First-principles data

* Ir5Fe4V4 in I4/m, #87: SevenNet-l3i5 (machine-learned potential) E_form -0.3 eV atom⁻¹
* Al5AuPtLa in Imm2, #44: r2SCAN+rVV10 near-Fermi-level density of states (DOS, window half-width ≈ 0.2 eV) 0.279 states/eV per atom
* wolframite-type ScTaO4 in P2/c: SCAN0 computed widest band gap in the vicinity of the Fermi level 6.866 eV, computed ε(lowest unoccupied) − ε(highest occupied) 6.866 eV
* ordered Mg0.5Cd0.5Se0.5Te0.5 in R3m, #160, (11-20) surface plane, film thickness 11.0 Å: HSE06 computed bandgap energy 2.5 eV
* MnZn2N3 in Cmc21, (100) surface, 9.4 Å film: HSE06 (remark: not the ground state; doubtful: this k-mesh is coarse for a metal) valence band maximum below the vacuum level 5.3 eV
* BaCu2Si in C2/m: r2SCAN volume per atom 21 Å³/atom
* Ga2In5P6As in R3m, #160, neutral V_In (site 1 of 5), 42-atom host supercell: TM (remark: doubtful: the moment doesn't fit the electron count, so bands are partly filled on this k-mesh) net magnetic moment of the simulation cell (spin only) 0.557 μB, maximum atom-resolved spin moment 0.101 μB
* In3Ga3Se5Te in P3m1, neutral In-on-Ga antisite (site 1 of 3), 48-atom cell: HSE06+D3(BJ) computed widest band gap in the vicinity of the Fermi level 1.082 eV, computed ε(lowest unoccupied) − ε(highest occupied) 1.082 eV
* Ni9PtMn2 in Cmmm, #65, neutral V_Ni (site 3 of 4), 24-atom host supercell: PBEsol+DMFT largest screened d-shell local moment in the paramagnetic phase 3.670 μB, max. instantaneous d moment 3.802 μB
* FeRu3Sc4 in I4/mmm, #139, (100) surface plane, film thickness 8.9 Å: r2SCAN near-Fermi-level density of states (DOS, window half-width ≈ 0.2 eV) 0.610 states/eV per atom, maximum atom-resolved spin moment 3.136 μB
* HgZn3SSe3 in Cm, (010) surface, 8.0 Å film: HSE06 surface formation energy 0.3 J/m²
* SnZn2O4 in Cmmm, #65, (110) surface plane, film thickness 4.8 Å: HSE06 computed Eg (direct) 3.352 eV
* Cu2MgSiS4 in Pmn21, #31, B_Si, 1/4 substitution: r2SCAN+D3(BJ)-ATM computed widest band gap in the vicinity of the Fermi level 2.471 eV, computed ε(lowest unoccupied) − ε(highest occupied) 0.000 eV; vs measured: undoped Cu2MgSiS4 (Pmn21): band gap = 3.2 eV (powder, UV/Vis/NIR diffuse reflectance)
* Ca2SnO4 in Pbam, Ag substituting for Ca, 1 in 8: r2SCAN unit-cell parameter a 5.739 Å, unit-cell edge length b 9.802 Å, c 3.238 Å, mean dopant–neighbour distance over the 7 closest atoms 2.449 Å, volume change per atom -0.082 %
* LaCoBC in P4/nmm: PET-OMat-S (machine-learned potential) volume per atom 14 Å³/atom
* Ir5Mg2B2As in P4/mbm, #127, Ga_B, 1/12 substitution: HSE06 (remark: doubtful) substitution energy E_sub 1.7 eV